Q: What does r²SCAN give for Cd2Zn3STe4 [R3m, #160]?
A: The computed E_g is 0.60 eV.

Task: estimate the SOGGA result for intermetallic Ni2AgAl4 [R-3m, #166].
Answer: computed E_g 0.00 eV

Task: estimate the PBEsol result for intermetallic UIr [P21/c, #14] (+4.5% uniaxial strain along [010]).
Answer: computed E_g 0.00 eV
In the lab, unstrained UIr (P21/c) shows a band gap of 0 eV (a metal, no gap).

Q: What does r²SCAN give for intermetallic Ti2Cr [I4/mmm, #139] (+3% biaxial strain in the (001) plane, other dimensions held)?
A: The computed E_g is 0.00 eV.

Q: What does HSE06 give for Ge7S2SeTe4 [R3m, #160]?
A: The computed E_g is 0.44 eV.

Q: What does DD-r2SCANH give for CH7N7O4 [Pc, #7] (at 2 GPa)?
A: The computed E_g is 5.30 eV.

Q: What does HISS give for CS2 [Pbcn, #60] (at 6 GPa)?
A: The computed E_g is 2.77 eV.

Q: What does HSE06 give for intermetallic ScAu6Bi [P4/mmm, #123] (on the lattice of ScPd6Bi)?
A: The computed E_g is 0.00 eV.

Q: What does revTPSS give for the manganese palladium bismuth antimonide Mn2Pd12BiSb [I4/mmm, #139] (spins ferromagnetic)?
A: The computed E_g is 0.00 eV.

Q: What does HSE12s give for the niobium sulfide NbS2 [R-3m, #166]?
A: The computed E_g is 0.00 eV.
Measurements on NbS2 (P63/mmc) find a band gap of 0 eV (a metal, no gap).

Q: What does PBEsol give for intermetallic ZnLi7 [Fm-3m, #225]?
A: The computed E_g is 0.00 eV.

Task: estimate the optB88-vdW+U result for NpOSe [P4/nmm, #129] (remark: doubtful: the run may have ended in a false, metastable or unconverged electronic or spin state).
Answer: computed E_g 0.00 eV

Q: What does HSE06 give for NbRu5CoAl5 [I-4m2] (at 12 GPa)?
A: The computed E_g is 0.00 eV.

Task: estimate the HSE06 result for the zinc lead telluride Zn3PbTe4 [Pm-3m, #221].
Answer: computed E_g 0.00 eV

Q: What does HSE06 give for the silver copper indium sulfide AgCuIn2S4 [I-42m, #121] (+1.12% shear strain between [001] and [110])?
A: The computed E_g is 1.21 eV.

Q: What does HSE06 give for Au7AgCuSn3 [Imm2] (-2.4% uniaxial strain along [010])?
A: The computed E_g is 0.00 eV.

Task: estimate the HSE06 result for the tantalum arsenide TaAs [I41md, #109] (+2% uniaxial strain along [100], other dimensions held).
Answer: computed E_g 0.00 eV

Q: What does HSE06 give for Mn3Al3SiGe2 [Aem2, #39]?
A: The computed E_g is 1.92 eV.

Task: estimate the rSCAN result for intermetallic MgLa3Mn [Pm-3m, #221].
Answer: computed E_g 0.00 eV

Task: estimate the HISS+SOC result for YPt2B2C [I4/mmm, #139] (-1% uniaxial strain along [001]).
Answer: computed E_g 0.00 eV
In experiments on unstrained YPt2B2C (LuNi2B2C type, I4/mmm), the band gap is 0 eV (a metal, no gap).

Q: What does DSH give for the barium zirconium nitride BaZrN2 [P4/nmm, #129]?
A: The computed E_g is 2.35 eV.
In experiments on it, the band gap is 1.97 eV (polycrystal, optical absorption edge).

Q: What does HSE06 give for the tantalum cobalt boride TaCo2B4 [Immm, #71]?
A: The computed E_g is 0.00 eV.

Task: estimate the PBEsol result for BaYCuTe3 [Cmcm].
Answer: computed E_g 0.36 eV

Q: What does PBEsol give for intermetallic Co3NiCu2 [P4mm, #99] (+0.5% biaxial strain in the (001) plane)?
A: The computed E_g is 0.00 eV.